Neutral Va_Ba (next to 3 S and 3 Se) in ordered BaS0.25Se0.75 (R-3m, rhombohedral) (32-atom host supercell) was studied in r²SCAN, where its calculated widest gap near the Fermi level equals 2.493 eV and its calculated gap between filled and empty levels equals 0.000 eV.
Within HSE, S substituting for C (site 6 of 7) in 21R-SiC (R3m) (14.3% S) (remark: doubtful) is found to have a calculated widest gap near the Fermi level of 0.204 eV. In the lab, undoped SiC (21R, R3m) shows a band gap of 2.86 eV (exciton energy gap, at 4.2 or 6 K).
Within PBE0, Mn_Zn in IGZO (R3m, rhombohedral) (1 out of 4) is found to have a calculated widest gap near the Fermi level of 2.398 eV, a calculated gap between filled and empty levels of 2.398 eV, a net spin moment of the cell of 5 μB and a largest spin moment on one atom of 4.279 μB. Measurements on undoped InGaZnO4 (phase not stated) find a band gap of 3.4 eV.
Si_P (next to 4 In) in ordered In0.5Ga0.5P (P-4m2, tetragonal) (1 out of 12) was studied in GGA-PBEsol, where its calculated widest gap near the Fermi level equals 0.740 eV and its calculated gap between filled and empty levels equals 0.000 eV. Experiment gives undoped In0.5Ga0.5P (phase not stated) a band gap of 1.8 eV.
Se_O (2-fold site) in Co1 O4 V1 (Cmcm, orthorhombic) (1 out of 24) was studied in HSE, where its calculated widest gap near the Fermi level equals 1.673 eV and its calculated gap between filled and empty levels equals 1.673 eV.
thortveitite-type indium germanate was studied in evGW@r2SCAN, where its calculated widest gap near the Fermi level equals 4.478 eV and its calculated gap between filled and empty levels equals 4.478 eV. In experiments on In2Ge2O7 (C2/m), the band gap is 4.43 eV.
A two-dimensional (2D) nanosheet of Bi1 F1 S1 was studied in HSEsol, where its calculated widest gap near the Fermi level equals 2.703 eV and its calculated gap between filled and empty levels equals 2.703 eV.
Within RS-DDH, lutetium orthovanadate (C2/c, monoclinic) is found to have a calculated widest gap near the Fermi level of 4.776 eV and a calculated gap between filled and empty levels of 4.776 eV. Experiment gives LuVO4 (I41/amd) a band gap of 3.87 eV (luminescence excitation spectra).
Within CAM-B3LYP, double perovskite Ca2OsInO6 (remark: not the ground state) is found to have a calculated widest gap near the Fermi level of 5.221 eV, a calculated gap between filled and empty levels of 5.221 eV and a largest spin moment on one atom of 1.737 μB.
Within PBEsol0, C_Se (site 1 of 3) in hafnium triselenide (P2_1/m, monoclinic) (1 out of 24) is found to have a calculated widest gap near the Fermi level of 1.547 eV and a calculated gap between filled and empty levels of 1.547 eV. In experiments on undoped HfSe3 (ZrSe3 type, P21/m), the optical gap is 1.02 eV (diffuse reflectance spectroscopy).
Within HSE12s, Cr2 Ge1 O6 Zn1 (R3, rhombohedral) is found to have a calculated widest gap near the Fermi level of 5.315 eV, a calculated gap between filled and empty levels of 5.315 eV and a largest spin moment on one atom of 2.670 μB.
tetragonal zircon bismuth vanadate (I4_1/amd, tetragonal) was studied in mBJ, where its calculated widest gap near the Fermi level equals 3.052 eV and its calculated gap between filled and empty levels equals 3.052 eV.